orthorhombic Ru₃Ta₅ in Cmmm / PET-OMat-S (machine-learned potential) / formation energy -0.3 eV per atom
cubic InAgZr₆ in Pm-3 / PET-MAD-S 1.6 (machine-learned potential) / longitudinal wave speed cL in a polycrystal 4.542 km s⁻¹ / polycrystalline transverse sound velocity 2.362 km s⁻¹ / elastic Debye temperature θD 281.4 K
Hf4Al2CN in P-3m1 / HISS+SOC / calculated Eg 0.0 eV
rhombohedral NiW₃Ta₂ in R-3m / GGA-PBEsol (remark: without LO-TO splitting) / highest optical phonon frequency at Γ 317 1/cm
trigonal Sn₃Ge₈Si in P3m1, sheared by +2.25% between the [11-20] and [0001] axes / GGA-PBEsol / E(ε) − E(0) 1.212 meV/atom / shearing stress (τ) 0.678 GPa
rhombohedral GaScCO in R-3m / GGA-PBEsol (remark: without LO-TO splitting) / highest optical phonon frequency at Γ 645 1/cm
monoclinic SnSc₂GeO₇ in Cm / HSE (remark: doubtful: the cell and its end members may not have kept one structure) / mixing energy relative to Sc₂Ge₂O₇ and Sc₂Sn₂O₇ in the C2/m structure -2.239 meV/atom
wurtzite AlAs in P63mc, at 1 GPa / GFN1-xTB (tight binding) / volume per atom 21 Å³ per atom [experimental value: AlAs (F-43m) at ambient pressure: volume 22.67 Å³/atom (diffraction)]
hexagonal AuBaGe in P-6m2 / r²SCAN / calculated Eg 0.0 eV
trigonal TiTaSi₂C₄ in P3m1 / PET-OMAD-S (machine-learned potential) / formation energy -0.1 eV per atom
Sr2Pd3In in R-3m / r²SCAN / volume per atom 22 Å³ per atom
HP-bismuth oxide in P31c, +1.6% (0001) biaxial strain / GGA-PBEsol / static relative permittivity 44 [experimental value: unstrained Bi2O3 (P21/c): static permittivity 18.2 (298 K, at 2 MHz)]
monoclinic TiZrS₄Br₄ in C2 / LDA / volume per atom 24 Å³ per atom
tetragonal Cu₄Sc₃Y in P4/mmm, constrained to the YSc₃Pd₄ lattice / HSE / calculated Eg 0.0 eV
rhombohedral GaTi₂N in R3m / LDA / softest optical mode frequency at q = 0 (negative if unstable) 124.1 1/cm
orthorhombic Nb₃B₄ in Immm / HISS / softest optical mode frequency at q = 0 (negative if unstable) 209.9 1/cm